Calculated properties

formula & symmetry & case & method & remark & result & experiment \\
\hline
Ga4BN4As & R3m, rhombohedral & under an applied pressure of 2 GPa & r2SCAN+rVV10 & - & density of states within about 0.2 eV of the Fermi level 0.112 states/eV per atom & - \\
Zr4SnS7Se3 & P3m1, trigonal & - & GW (G0W0@PBEsol) & - & computed smallest direct gap 1.943 eV & - \\
Pb2Mg2SSe3 & P4mm, tetragonal & - & BEEF-vdW & - & hole mass (harmonic mean over directions) 0.339 m_e & - \\
V5MnSi2 & P-4m2, tetragonal & under uniaxial strain of -0.75% in the [001] direction & DFT-r2SCAN & - & volume 12.3 Å³ per atom & - \\
RuCo2Si4 & R-3m, rhombohedral & - & MACE-MPA-0 (machine-learned potential) & without LO-TO splitting & highest zone-center phonon frequency 396 cm⁻¹ & - \\
LaSO & Cmce & - & vdW-DF3-opt2 & - & volume 19.3 Å³ per atom & volume = 19.43 Å³/atom (diffraction) \\
Cu2ZnPbS4 & I-42m & - & DFT-r2SCAN & - & density 5.310 g/cm³; mean distance to the nearest neighbour 2.340 Å; lattice constant a 5.508 Å; lattice constant c 10.88 Å; mean distance from the Pb site to its 4 nearest neighbours 2.596 Å & - \\
Ta3WSi2C6 & P3m1, trigonal & - & MACE-MPA-0 (machine-learned potential) & - & lowest optical phonon at the zone centre (negative if imaginary) 35.28 cm⁻¹ & - \\
MoMnAs & P-43m, cubic & under uniaxial strain of +1.5% in the [110] direction & DFT-HSE06 & - & density of states within about 0.4 eV of the Fermi level 0.192 states/eV per atom; energy relative to the unstrained cell 2.026 meV/atom; uniaxial stress, positive in tension 2.909 GPa & - \\
KInI3 & R-3, rhombohedral & - & DFT-PBEsol & - & computed band gap 0.41 eV & - \\
WMoO4 & Amm2 & - & rev-vdW-DF2 & - & lowest optical phonon at the zone centre (negative if imaginary) 196.4 cm⁻¹ & - \\
tetragonal CHN & - & under an applied pressure of 2 GPa & HSE06+D3 & - & volume 11.4 Å³ per atom & - \\
TiNb2TaSi4 & Pmm2, orthorhombic & - & DFT-r2SCAN & doubtful: it relaxed to a cell whose proportions differ from the given one's by over 8% & computed band gap 0.00 eV & - \\
Ir3Au5 & P4/mmm, tetragonal & - & r2SCAN-L & - & formation energy 0.39 eV per atom & - \\
MnPd4Cu3Ni & Fmm2, orthorhombic & under an applied pressure of 2 GPa & DFT-PBEsol & - & lattice constant a 3.754 Å; lattice constant b 11.09 Å; lattice constant c 11.04 Å; density 10.55 g/cm³; mean distance to the nearest neighbour 2.537 Å; shortest distance from Pd to its first shell of neighbours 2.509 Å & - \\
keatite (SiO2) & P43212 & - & DFT-PBEsol & - & mean electron effective mass 0.54 electron masses & SiO2 (amorphous): electron mass = 0.5 m_e (film, tunnelling effective mass, thermally grown thin oxide, Fowler-Nordheim tunnelling) \\
Hg2BeSTe2 & I-4m2, tetragonal & - & DFT-r2SCAN & - & formation energy -0.27 eV per atom & - \\
HfS5 & Cmcm, orthorhombic & at the lattice parameters of TiS5 & rev-vdW-DF2 & doubtful & reflectance at 589 nm 38.22 %; extinction coefficient at 589 nm 1.639 & - \\
LaNiRhSn2 & P4/nmm & - & DFT-PBEsol & - & volume 20.3 Å³ per atom & - \\
Co2AgGe4 & R-3m & - & PBEsol+DMFT & - & computed band gap 0.00 eV & - \\
Zr2SnS6 & P-3m1, trigonal & (0001) plane strained biaxially by -3.6%, remaining dimensions unchanged & HSE06+D3 & - & mean distance to the nearest neighbour 2.526 Å; shortest distance from S to its first shell of neighbours 2.523 Å; longest distance from S to its first shell of neighbours 2.527 Å & - \\
XeF2 & I4/mmm & +1.5% uniaxial strain along [001], other dimensions held & DD-PBE0 & - & computed smallest direct gap 7.348 eV & - \\
titanium orthosilicate & F-43m, cubic & - & DFT-PBEsol & - & lowest optical phonon at the zone centre (negative if imaginary) 28.46 cm⁻¹; mean electronic relative permittivity 2.598; long-wavelength refractive index (mean over directions) 1.612; birefringence (extraordinary less ordinary index) 0.000 & - \\
In3Al3Sb2As4 & P3m1, trigonal & - & MACE-MPA-0 (machine-learned potential) & without LO-TO splitting & highest zone-center phonon frequency 337 cm⁻¹ & - \\
ZrHfSe2Te2 & P2/m, monoclinic & under uniaxial strain of +3% in the [100] direction & vdW-DF3-opt1 & - & energy relative to the unstrained cell 2.433 meV/atom; uniaxial stress, positive in tension 0.891 GPa & - \\
C15 uranium dialuminide & - & under uniaxial strain of +2% in the [001] direction & TM & - & density of states within about 0.2 eV of the Fermi level 1.655 states/eV per atom; spin polarisation near the Fermi level 43.32 %; largest spin moment on one atom 2.284 μB; energy relative to the unstrained cell 4.443 meV/atom; uniaxial stress, positive in tension 3.806 GPa & - \\
sodium lanthanum titanate & P4/mmm, tetragonal & - & DFT-PBEsol & - & volume 11.6 Å³ per atom & - \\
AgSnZnMnSe4 & C2 & spins parallel & DFT (LDA) & - & density of states within about 0.4 eV of the Fermi level 0.236 states/eV per atom; spin polarisation near the Fermi level -11.99 %; largest spin moment on one atom 3.717 μB & - \\
Pd6AuLi & P4/mmm, tetragonal & - & DFT-r2SCAN & - & volume 14.9 Å³ per atom & - \\
PbZn3Se3Te & Pmm2, orthorhombic & at the lattice parameters of PbCd3Se3Te & DFT-HSE06 & - & mean distance to the nearest neighbour 2.682 Å; mean distance from the Zn site to its 4 nearest neighbours 2.698 Å & - \\
VCrGaC & P3m1, trigonal & ordered P3m1 structure with 33% unlike-atom pairs & MACE-MPA-0 (machine-learned potential) & - & volume 11.7 Å³ per atom & - \\
Ti4CoCu8Al3 & P4/mmm & at 4 GPa & DFT-r2SCAN & - & net magnetic moment 0.32 μB per atom & - \\